First-principles data

formula & case & theory & V/N [Å^3/atom] & measured \\
\hline
c-In2O3 & biaxial ε∥ = -1%, (001) plane & r²SCAN & 13 & unstrained In2O3 (Ia-3): volume = 12.94 Å³/atom (diffraction) \\